PET-OMat-S (machine-learned potential) predicts that ordered Zr0.75Ti0.25CoGe (Pm, No. 6) has an energy of formation of -0.7 eV per atom.
LDA gives Tl2PbI4 (C2/m, No. 12) (remark: doubtful: it includes the strain energy of another functional's geometry) an energy of formation of -0.9 eV per atom.
SCAN gives BaUO4 (Pbcm) (remark: doubtful: it includes the strain energy of another functional's geometry) an energy of formation of -3.5 eV per atom. As measured, it has a formation enthalpy of -1994 kJ/mol, or -3.444 eV/atom (compiled experimental value).
PET-OMat-S (machine-learned potential) predicts that SrPtAs2 (Cmcm, No. 63) has an energy of formation of -0.8 eV per atom.
rev-vdW-DF2 predicts that TaPtSe3Te (Cm, No. 8) (remark: doubtful: it includes the strain energy of another functional's geometry) has an energy of formation of -0.4 eV per atom.
PBEsol gives La5YBi2Te4 (C2, No. 5) an energy of formation of -1.4 eV per atom.
LDA gives ordered Sc0.875Al0.125N (R-3m, No. 166) (remark: doubtful: it includes the strain energy of another functional's geometry) an energy of formation of -2.2 eV per atom.
r²SCAN predicts that Sr2Rh (Fm-3m, No. 225) has an energy of formation of -0.1 eV per atom.
HSE06 gives InGaS3 (Cc, No. 9) an energy of formation of -0.7 eV per atom.
r²SCAN predicts that Pd2AuCu2 (C2/m, No. 12) has an energy of formation of -0.1 eV per atom.
PET-OMat-S (machine-learned potential) predicts that LaLu2NiAl3Ge2 (Amm2, No. 38) has an energy of formation of -0.7 eV per atom.
mBEEF gives Hg2Zn5S6Se (Cm, No. 8) (remark: doubtful: it includes the strain energy of another functional's geometry) an energy of formation of -0.7 eV per atom.
optPBE-vdW predicts that Ta2CoSi2 (C2/m, No. 12) (remark: doubtful: it includes the strain energy of another functional's geometry) has an energy of formation of -0.5 eV per atom.
RPA@r2SCAN predicts that AlGeO3 (P-31m, No. 162) has an energy of formation of -2.5 eV per atom.
r²SCAN predicts that calcium nitride fluoride (Fd-3m, No. 227) has an energy of formation of -2.3 eV per atom.
PBEsol gives AlIn5P2As3Sb (Pm, No. 6) an energy of formation of -0.2 eV per atom.